DFT results

[GW (G0W0@r2SCAN)] CdRb2GeSe4 (I-4), I-4 site ordering, fraction of unlike pairs = 100%: calculated electronic band gap = 2.8 eV
[PET-OMat-S (machine-learned potential)] Pd2Hf5 (I4/mmm): volume = 20 Å³/atom
[RPA@r2SCAN] AgNCO (Cmcm): enthalpy of formation = 0.5 eV atom⁻¹
[evGW0@r2SCAN] AuAl3In2Se8 (P-4), on the lattice of AgAl3In2Se8: calculated electronic band gap = 1.5 eV
[r2SCAN] Ru3PbBa2O9 (R-3m): calculated electronic band gap = 0.0 eV
[HSE06] WAs2 (Cmc21), -1.5% uniaxial deformation along [001], cell otherwise fixed: density of states within about 0.2 eV of the Fermi energy = 0.118 states/eV per atom
[r2SCAN] OsCdH6 (R-3): volume = 8 Å³/atom
[SevenNet-0 (machine-learned potential)] Zn2Au2LaCd (P-3m1), +2.25% uniaxial deformation along [11-20], cell otherwise fixed: total energy per atom referenced to zero strain = 3.688 meV atom⁻¹, applied uniaxial stress (σ > 0 for tension) = 2.400 GPa
[r2SCAN] RuSrBa2S6 (I4/m), at a pressure of 1.5 GPa: magnetization M = 0.0 Bohr magnetons per atom
[PBEsol] Bi2YInO6 (Pc): volume = 14 Å³/atom
[r2SCAN] ZnAg (Fd-3m): density of states within about 0.2 eV of the Fermi energy = 0.262 states/eV per atom
[HSE06] AlCr2TiC2 (P63/mmc), at a pressure of 5 GPa: density of states within about 0.4 eV of the Fermi energy = 0.278 states/eV per atom, spin polarization near EF = 26.37 %, largest local spin magnetic moment μ_spin = 2.091 μ_B
[SCAN0] Cd2Ag3LiGe2S4Se4 (C2): calculated smallest direct gap = 2.198 eV
[mBEEF] In7Te10 (R32): calculated electronic band gap = 1.4 eV
[rVV10] C22F14 (C2/m): min. optical phonon freq. at Γ (imag. as negative) = 22.61 cm-1
[mBEEF] Au2BaGeS2Se2 (P21212): reciprocal of the direction-averaged inverse hole effective mass = 0.606 m_0
[MS-B86bl] PbAg2S3 (Cmc21) (remark: doubtful: the gap is so narrow that the bands may be crossed or inverted): calculated electronic band gap = 0.0 eV
[PBEsol] WTaO4 (Pmn21): enthalpy of formation = -2.3 eV atom⁻¹
[DD-r2SCANH] Zn2B2SiO7 (P-421m): calculated electronic band gap = 6.9 eV
[SOGGA] GaPtNiRu (F-43m): enthalpy of formation = -0.1 eV atom⁻¹
[r2SCAN] SnHg4Se2Te3 (Imm2): volume = 27 Å³/atom
[MN12-L] NiGeTe2 (P4/nmm): density of states within about 0.2 eV of the Fermi energy = 0.586 states/eV per atom
[EAM (force field)] W8Ta (I4/mmm): min. optical phonon freq. at Γ (imag. as negative) = 106.6 cm-1
[r2SCAN] Ga2Zn2YBa (P-3m1): volume = 24 Å³/atom
[HSE06+D3] CSe2 (Pnma): volume = 33 Å³/atom
[PBEsol] K2CaHfSe4 (P2/m) (remark: doubtful): average electron effective mass = 0.47 m_0
[PBEsol] LaN2 (Fm-3m): density of states within about 0.2 eV of the Fermi energy = 1.363 states/eV per atom, mean Fermi velocity ⟨vF⟩ = 3.063 10⁵ m/s
[r2SCAN] chalcopyrite CuBSe2, at a pressure of 3 GPa: average electron effective mass = 0.42 m_0
[PBEsol+D3(BJ)] rock salt SnSb (Fm-3m): volume = 27 Å³/atom; vs measured: volume 28.79 Å³/atom (diffraction)
[PET-MAD-S 1.6 (machine-learned potential)] AlIn2YAs4 (I4/mmm): enthalpy of formation = -0.5 eV atom⁻¹
[optPBE-vdW] Lu2Si2O7 (Fd-3m): reciprocal of the direction-averaged inverse hole effective mass = 1.354 m_0
[PET-OMAD-S (machine-learned potential)] SnPb3Hg2S6 (P3m1): volume = 23 Å³/atom